{"formula": "HfSnO4", "sg": "Cmmm", "case": "+0.5% biaxial strain in the (001) plane", "xc": "DFT (PBEsol)", "maximum distance from Hf to its first-shell neighbors [Å]": 2.102, "strain component in the direction normal to (001) [%]": -0.325}
{"formula": "rutile tantalum dioxide", "xc": "DFT (r2SCAN)", "average volume per atom [Å³ per atom]": 11.7, "experiment": "TaO2 (I41/a): volume = 11.31 Å³/atom (diffraction)"}